Computed values

| Crystal | Symmetry | System | Theory | Remark | Result | lab value |
|---|---|---|---|---|---|---|
| Ga$_{2}$AlP$_{3}$ | P3m1, No. 156 | - | GW (G0W0 from LDA) | - | calculated band gap 2.18 eV | - |
| In$_{3}$AlP$_{3}$As | P3m1, No. 156 | uniaxial [0001] strain of +1.5%, laterally clamped | DFT-PBEsol | - | calculated band gap 0.41 eV | - |
| InB2Sb3 | Imm2 | - | DFT-r2SCAN | - | volume 22.9 Å³/atom | - |
| KSbO2 | R-3m | - | RPBE | without LO-TO splitting | top optical phonon 374 cm-1 | - |
| luzonite-type In$_{0.25}$Ga$_{0.75}$P | - | - | DFT-PBE | - | calculated band gap 1.02 eV | - |
| FePt$_{3}$Ni$_{2}$ | P2/m, No. 10 | - | DFT-r2SCAN | - | density of states within about 0.4 eV of the Fermi level 0.852 states/eV per atom; spin polarisation near the Fermi level -56.76 %; largest spin moment on one atom 3.272 μB | - |
| CsCl-type IrAl | - | - | DFT-PBE | - | bulk modulus 237 GPa | - |
| SrSc$_{2}$SnO$_{6}$ | R32, No. 155 | - | DFT-HSE06 | - | calculated band gap 2.63 eV | - |
| Ti$_{3}$W$_{3}$Sb$_{2}$ | R32, No. 155 | - | PET-MAD-S 1.6 (machine-learned potential) | - | bulk modulus 176 GPa | - |
| Hf$_{2}$TiSiO$_{8}$ | I-4m2, No. 119 | +1.2% axial strain in the [110] direction | GLLB-SC | - | calculated band gap 6.41 eV | - |
| Y$_{3}$ScIn$_{4}$Al$_{4}$N$_{12}$ | P3m1, No. 156 | - | LAK | - | calculated smallest direct gap 2.403 eV | - |
| rock-salt calcium sulfide | - | [110]–[001] shear strain: +2.25% | B3PW91 | - | calculated band gap 4.22 eV | unstrained CaS (Fm-3m): band gap = 4.5 eV |
| gamma-Si3N4 | Fd-3m | - | DFT-r2SCAN | - | energy relative to the P63/m structure 167.0 meV/atom | - |
| TaMo$_{3}$S$_{8}$ | P-6m2, No. 187 | (0001) biaxial strain, ε = +3% | DFT-r2SCAN | - | density of states within about 0.4 eV of the Fermi level 0.178 states/eV per atom | - |
| Cu2AuIn | F-43m | at 12 GPa | SevenNet-l3i5 (machine-learned potential) | - | lowest optical phonon at the zone centre (negative if imaginary) 102.0 cm⁻¹ | - |
| WMoS$_{2}$Se$_{2}$ | P-6m2, No. 187 | +1% axial strain in the [1-100] direction | PBE+D3(BJ) | - | mean transverse strain -0.170 % | - |
| Ga$_{2}$AlAs$_{3}$ | Imm2, No. 44 | - | DFT-PBE | - | calculated smallest direct gap 0.956 eV | - |
| CuAu-ordered GaSb$_{0.5}$As$_{0.5}$ | P-4m2, No. 115 | under biaxial strain of +2.25% in the (100) plane, other dimensions fixed | PW91 | without LO-TO splitting | top optical phonon 222 cm-1 | - |
| Cr$_{3}$NiB$_{6}$ | Amm2, No. 38 | - | DFT-PBE | - | lattice constant a 2.957 Å; lattice constant b 2.960 Å; lattice constant c 17.86 Å | - |
| In4Se3S | P3m1 | - | PBE+D3(BJ) | - | lattice constant a 3.995 Å; lattice constant c 16.62 Å; density 5.266 g/cm³; mean distance to the nearest neighbour 2.630 Å; shortest distance from Se to its first shell of neighbours 2.650 Å; longest distance from Se to its first shell of neighbours 2.653 Å | - |
| TlSrWNbO$_{6}$ | F-43m, No. 216 | - | DFT-r2SCAN | - | density 8.508 g/cm³; mean distance to the nearest neighbour 2.159 Å; lattice constant a 8.036 Å; mean distance from the Tl site to its 12 nearest neighbours 2.841 Å | - |
| LaIrSi$_{3}$ | I4mm, No. 107 | - | DFT-PBE | - | volume 18.4 Å³/atom | volume = 17.99 Å³/atom (diffraction) |
| VSSe | P63mc | - | DFT-r2SCAN | - | density of states within about 0.2 eV of the Fermi level 0.176 states/eV per atom; spin polarisation near the Fermi level -30.67 %; largest spin moment on one atom 0.940 μB | - |
| tetragonal CeCu2Ge2 | I4/mmm, #139 | under biaxial strain of +1.5% in the (001) plane | DFT-PBE | - | strain normal to the (001) plane -1.526 % | - |